Ca8La8CdCo7Nb8O48 (space group P1, #1) was studied in r2SCAN+U, where its largest atom-resolved magnetic moment equals 2.62 μB, its saturation magnetization equals 0.03 T and its E(lowest non-FM order) − E(FM) equals -4 meV per magnetic atom.
Within r²SCAN, SrMnO3 (space group Pm-3m) is found to have a largest atom-resolved magnetic moment of 2.39 μB, a saturation magnetization of 0.00 T and an E(lowest non-FM order) − E(FM) of -107 meV per magnetic atom. In the lab, SrMnO3 (Pm-3m) shows an ordered moment of 2.6 μB (for Mn, 77 K, neutron diffraction).